Calculated properties

Formula & Space group & Case & Theory & Remark & Result & experiment \\
\hline
rhombohedral BiFeO$_3$ & R3c & -1% biaxial strain in the (11-20) plane & r2SCAN & doubtful & orientationally averaged effective hole mass (harmonic average) 1.699 m0 & - \\
Y2CBrCl & Cm & Cm order & GLLB-SC & doubtful & orientationally averaged effective hole mass (harmonic average) 1.298 m0 & - \\
C$_4$H$_9$NO$_4$Se & Pc & +1.6% biaxial strain in the (001) plane, other dimensions held & rVV10 & - & orientationally averaged effective hole mass (harmonic average) 2.479 m0; E(ε) − E(0) 0.599 meV per atom; average in-plane stress (tensile positive) 0.591 GPa & - \\
Al$_2$Ge$_2$O$_7$ & C2/c & - & PBEsol & doubtful & orientationally averaged effective hole mass (harmonic average) 4.426 m0 & - \\
CIAs & Pmmn & - & r²SCAN+D3(BJ) & - & orientationally averaged effective hole mass (harmonic average) 1.397 m0 & - \\
C$_6$H$_9$BrN$_2$Se$_2$ & C2/c & - & optB88-vdW & doubtful & orientationally averaged effective hole mass (harmonic average) 3.167 m0 & - \\
CaN6 & Fddd & -3.6% biaxial strain in the (100) plane, other dimensions held & SCAN & doubtful & orientationally averaged effective hole mass (harmonic average) 4.636 m0 & - \\
CaNiCl$_6$ & R-3 & - & r2SCAN & doubtful: two programs disagree under PBEsol & orientationally averaged effective hole mass (harmonic average) 7.518 m0; Voigt-Reuss-Hill Poisson ratio ν$_{VRH}$ 0.308 & - \\
NaGaS2 & I-42d & on the lattice of AgGaS2 & LDA & doubtful & orientationally averaged effective hole mass (harmonic average) 0.699 m0 & - \\
KBa$_2$O$_6$I & R-3 & - & r2SCAN & doubtful: the cell's symmetry or starting geometry may have kept it from a lower structure & orientationally averaged effective hole mass (harmonic average) 2.610 m0 & - \\
InAlWO6 & P-31c & -1.2% biaxial strain in the (11-20) plane & PBEsol & doubtful & orientationally averaged effective hole mass (harmonic average) 1.669 m0 & - \\
GaAl$_7$P$_2$As$_6$ & Pm & +2% biaxial strain in the (100) plane & TASK & - & orientationally averaged effective hole mass (harmonic average) 0.327 m0 & - \\
CuMnO$_2$ & P-1 & - & PBEsol & - & orientationally averaged effective hole mass (harmonic average) 1.608 m0; largest local magnetic moment (spin contribution) 3.475 Bohr magnetons & ordered moment = 3.03 μB (triclinic low-temperature crednerite (C-1 setting), for Mn, 4 K, neutron powder diffraction) \\
SrMoS$_4$ & I4$_1$/amd & +4.5% biaxial strain in the (001) plane & TASK & - & orientationally averaged effective hole mass (harmonic average) 2.218 m0 & - \\
C$_6$FI$_2$N$_3$O$_6$ & C2 & - & LDA & - & orientationally averaged effective hole mass (harmonic average) 3.281 m0 & - \\
Mg$_8$TiSi$_3$O$_{16}$ & Pm & - & PBEsol & - & orientationally averaged effective hole mass (harmonic average) 2.094 m0 & - \\